When MnW5 (space group Cmmm) is calculated with r²SCAN, the density of states within about 0.2 eV of the Fermi energy is 0.573 states/eV per atom, the spin polarization near the Fermi level is 41.46 % and the maximum local spin moment is 2.694 μ_B.
We ran LAK on CoRuTa (space group P6_3/mmc) (remark: doubtful: the average over energy may be far from the value at the Fermi level itself, and can even change the other way) and found that its density of states within about 0.2 eV of the Fermi energy is 0.539 states/eV per atom.
We ran r²SCAN on HfRh4In2Si (space group P4/mmm) and found that its density of states within about 0.2 eV of the Fermi energy is 0.434 states/eV per atom, its polycrystalline shear modulus in the Voigt-Reuss-Hill approximation is 55.28 GPa, its Hill-averaged Young's modulus is 151.5 GPa, its c11 is 237.9 GPa, its c12 is 179.7 GPa and its c13 is 164.8 GPa.
We ran LDA on NbSiSe (space group P4/nmm) (+1.6% biaxial strain in the (001) plane) and found that its density of states within about 0.2 eV of the Fermi energy is 0.460 states/eV per atom.
When MgCo4Zn3 (space group P4/mmm) is calculated with PBEsol, the density of states within about 0.2 eV of the Fermi energy is 1.490 states/eV per atom, the spin polarization near the Fermi level is -77.03 % and the maximum local spin moment is 1.206 μ_B.
We ran LAK on IrSi (space group Pmmn) (same cell size and shape as NiSi) and found that its density of states within about 0.2 eV of the Fermi energy is 0.670 states/eV per atom and its mean carrier speed at the Fermi energy is 3.779 10⁵ m/s.
We ran r²SCAN on CSe4Y5 (space group I4/m) and found that its density of states within about 0.2 eV of the Fermi energy is 0.436 states/eV per atom.
When ReFeRhGe (space group F-43m) is calculated with WC, the density of states within about 0.2 eV of the Fermi energy is 1.056 states/eV per atom, the mean carrier speed at the Fermi energy is 2.642 10⁵ m/s, the spin polarization near the Fermi level is 7.78 % and the maximum local spin moment is 1.905 μ_B.
When CuGeIn2O5 (space group P3m1) is calculated with BEEF-vdW (remark: doubtful: the cells may be in different spin or electronic states, so their differences needn't come from the stated change), the density of states within about 0.2 eV of the Fermi energy is 0.399 states/eV per atom.
When Ba2CoOsO6 (space group Fm-3m) is calculated with PBEsol, the density of states within about 0.2 eV of the Fermi energy is 0.833 states/eV per atom, the spin polarization near the Fermi level is 21.44 % and the maximum local spin moment is 2.568 μ_B.
We ran r2SCAN+rVV10 on Sc3NiGa3Ge2 (space group P-62m) and found that its density of states within about 0.2 eV of the Fermi energy is 0.489 states/eV per atom.
When Fe2GaLa (space group P6_3/mmc) is calculated with AM05, the density of states within about 0.2 eV of the Fermi energy is 1.090 states/eV per atom, the spin polarization near the Fermi level is -23.07 % and the maximum local spin moment is 1.362 μ_B.
When CoIrLu2 (space group P4/mmm) (same cell size and shape as Sc2IrCo) is calculated with revTPSS, the density of states within about 0.2 eV of the Fermi energy is 0.353 states/eV per atom and the mean carrier speed at the Fermi energy is 6.014 10⁵ m/s.
When Al2Mo5W (space group P-4m2) is calculated with BEEF-vdW, the density of states within about 0.2 eV of the Fermi energy is 0.459 states/eV per atom.
When Ni7Re (space group Fm-3m) is calculated with PBEsol+SOC, the density of states within about 0.2 eV of the Fermi energy is 1.580 states/eV per atom, the maximum local spin moment is 0.587 μ_B and the largest orbital moment magnitude on any atom is 0.058 μ_B.
We ran r²SCAN on Ag2Co2Ir3 (space group Cm) (+1.6% equibiaxial strain in (001), other strain components zero) and found that its density of states within about 0.2 eV of the Fermi energy is 0.761 states/eV per atom, its spin polarization near the Fermi level is -33.97 % and its maximum local spin moment is 2.170 μ_B.
When S4Sb3 (space group R-3m) is calculated with LDA, the density of states within about 0.2 eV of the Fermi energy is 0.394 states/eV per atom.
When La2Co4MgZn (space group Amm2) is calculated with PBEsol, the density of states within about 0.2 eV of the Fermi energy is 0.953 states/eV per atom, the spin polarization near the Fermi level is -30.01 % and the maximum local spin moment is 1.203 μ_B.
When Cl5CuFr2 (space group P4/mmm) ((001) in-plane biaxial strain of +1.5%) is calculated with MS0, the density of states within about 0.2 eV of the Fermi energy is 0.353 states/eV per atom and the spin polarization near the Fermi level is 68.50 %.
We ran AM05 on Np (space group P4/nmm) ((001) in-plane biaxial strain of +3%) and found that its density of states within about 0.2 eV of the Fermi energy is 2.708 states/eV per atom and its mean carrier speed at the Fermi energy is 1.753 10⁵ m/s.
When Fe6Mn (space group C2/m) (uniaxial [010] strain of +1%) is calculated with HSE06 (remark: not the ground state; doubtful: it relaxed to a cell whose proportions differ from the given one's by over 8%), the density of states within about 0.2 eV of the Fermi energy is 0.389 states/eV per atom, the spin polarization near the Fermi level is -46.13 %, the maximum local spin moment is 3.978 μ_B, the E_strain is 1.249 meV/atom and the uniaxial tensile stress (negative in compression) is 2.688 GPa.
When Pt2Se3Te3Ti (space group P31m) ((0001) in-plane biaxial strain of +1.2%) is calculated with rev-vdW-DF2, the density of states within about 0.2 eV of the Fermi energy is 0.210 states/eV per atom, the E_strain is 1.993 meV/atom and the average in-plane stress (tensile positive) is 1.109 GPa.
When GaMnNi6 (space group P4/mmm) (uniaxial [001] strain of -2.4%) is calculated with LAK, the density of states within about 0.2 eV of the Fermi energy is 0.418 states/eV per atom, the spin polarization near the Fermi level is -27.04 % and the maximum local spin moment is 3.712 μ_B.
When La2P2SSc4 (space group Cm) is calculated with r2SCAN+D3(BJ), the density of states within about 0.2 eV of the Fermi energy is 0.839 states/eV per atom.
When UCo5Si3 (space group P4/mmm) (+0.75% biaxial strain in the (001) plane) is calculated with PBEsol+SOC, the density of states within about 0.2 eV of the Fermi energy is 1.551 states/eV per atom, the maximum local spin moment is 1.118 μ_B and the largest orbital moment magnitude on any atom is 1.937 μ_B.
When AlCuLa (space group P-6m2) is calculated with rev-vdW-DF2, the density of states within about 0.2 eV of the Fermi energy is 1.052 states/eV per atom and the mean carrier speed at the Fermi energy is 2.858 10⁵ m/s.
We ran r²SCAN on Fe3Ge (space group Pm-3m) (+1% uniaxial strain along [001]) and found that its density of states within about 0.2 eV of the Fermi energy is 0.393 states/eV per atom, its mean carrier speed at the Fermi energy is 5.337 10⁵ m/s, its spin polarization near the Fermi level is 7.92 % and its maximum local spin moment is 2.726 μ_B. In experiments on unstrained Fe3Ge (Pm-3m), the ordered moment is 2.2 μB (for Fe, magnetization and Mossbauer spectroscopy).
We ran HSE06 on Cu2PtSc2 (space group I4/mmm) (-2.4% uniaxial deformation along [110], cell otherwise fixed) and found that its density of states within about 0.2 eV of the Fermi energy is 0.335 states/eV per atom.
When CGaNb2 MAX phase (uniaxial [0001] strain of -0.5%) is calculated with HSE06, the density of states within about 0.2 eV of the Fermi energy is 0.344 states/eV per atom, the E_strain is 0.327 meV/atom and the uniaxial tensile stress (negative in compression) is -1.034 GPa.
When CaPd2Sn2Y (space group P-3m1) is calculated with r2SCAN+D3(BJ), the density of states within about 0.2 eV of the Fermi energy is 0.424 states/eV per atom.
We ran r²SCAN on FeSn2 (space group I4/mcm) and found that its density of states within about 0.2 eV of the Fermi energy is 0.428 states/eV per atom, its spin polarization near the Fermi level is -4.76 % and its maximum local spin moment is 2.131 μ_B. Experiment gives FeSn2 (I4/mcm) an ordered moment of 1.7 μB (for Fe, at 5 K).
We ran WC on Ru2Co5Ni3 (space group P3m1) and found that its density of states within about 0.2 eV of the Fermi energy is 1.182 states/eV per atom, its spin polarization near the Fermi level is -37.35 % and its maximum local spin moment is 1.745 μ_B.